- thallium chromium sulfide TlCrS2 (R-3m, #166): PET-OMat-S (machine-learned potential) (remark: not the ground state) formation energy per atom -0.5 eV/atom
- iron zinc nitride Fe3ZnN (Pm-3m, #221): PBE formation energy per atom -0.1 eV/atom
- V-Mn-Zn compound VMnZn6 (P4/mmm, #123): PBEsol (remark: doubtful) formation energy per atom 0.0 eV/atom
- MgCuPCl (I-4m2, #119): PBE formation energy per atom -0.5 eV/atom
- Co-Cu-Al compound Co2CuAl (P4/mmm, #123): PBEsol formation energy per atom -0.1 eV/atom
- MnFePt2 (Pmmm): PBE (remark: not the ground state) formation energy per atom -0.3 eV/atom
- potassium lanthanum tin selenide KLaSn2Se6 (P4/mmm, #123): WC (remark: doubtful: it includes the strain energy of another functional's geometry) formation energy per atom -0.8 eV/atom
- Ag9InGeBi (P3m1): PBE formation energy per atom 0.1 eV/atom
- SnSiTe (P4/nmm): rVV10 formation energy per atom 0.2 eV/atom
- gallium aluminum arsenide GaAl2As3 (Imm2, #44): SevenNet-l3i5+D3(BJ) (machine-learned potential) formation energy per atom -0.4 eV/atom
- gallium indium phosphide GaIn2P3 (I-4m2, #119): PBE formation energy per atom -0.3 eV/atom
- Sn2GeSi (P3m1): PET-MAD-S 1.6 (machine-learned potential) formation energy per atom 0.1 eV/atom
- cubic magnesium germanide: r2SCAN formation energy per atom -0.3 eV/atom; vs observed: formation enthalpy = -120 kJ/mol (most negative of the published measurements)
- cobalt silver fluoride Co2AgF6 (P42/mnm, #136): PBE+U formation energy per atom -2.0 eV/atom
- hafnium titanium oxide Hf3TiO8 (P-4m2, #115): PBE formation energy per atom -3.3 eV/atom
- tin tungsten selenide SnWSe4 (P2/m, #10): LDA (remark: doubtful: it includes the strain energy of another functional's geometry) formation energy per atom -0.3 eV/atom